Calculated properties

## LaNiO2 (space group P4/mmm), Mg substituting for Ni, 1 in 8
PBEsol+DMFT results
highest long-lived on-site d-electron moment in the paramagnetic (PM) phase: 0.903 μ_B
largest instantaneous d-shell moment m_inst: 1.094 μ_B

## tetragonal LaIr2Ga2 (100) (space group P4/nmm), 4.3 Å thick film
BLYP results
calculated bandgap energy: 0.0 eV

## cubic HfZr3O (space group Pm-3m)
PBEsol results
mean atomic volume: 18 Å³ per atom

## hexagonal Nb2GaN (space group P6_3/mmc)
optPBE-vdW results
D(E) averaged from about 0.2 eV below to about 0.2 eV above E_F: 0.423 states/eV per atom

## orthorhombic Ca2In3 (space group Fdd2)
HSE06 results
D(E) averaged from about 0.2 eV below to about 0.2 eV above E_F: 0.361 states/eV per atom

## orthorhombic TeO2 (tellurium dioxide) (space group Pmc2_1)
GW (G0W0 from r²SCAN) results
calculated bandgap energy: 4.6 eV
experiment: TeO2 (α, P41212): optical gap 3.75 eV

## cubic BaSnO3 (space group Pm-3m), Si substituting for Sn, 12.5% Si
HSE06 results
calculated largest eigenvalue gap in the neighborhood of the Fermi level: 2.387 eV
calculated gap between the highest occupied and lowest unoccupied levels: 2.387 eV
experiment: undoped BaSnO3 (cubic perovskite, Pm-3m): band gap 2.95 eV (single crystal, optical transmission)

## monoclinic Mn4FeNi5 (100) (space group C2/m), 11.5 Å thick film
PBEsol results
surface energy: 2.3 J m⁻²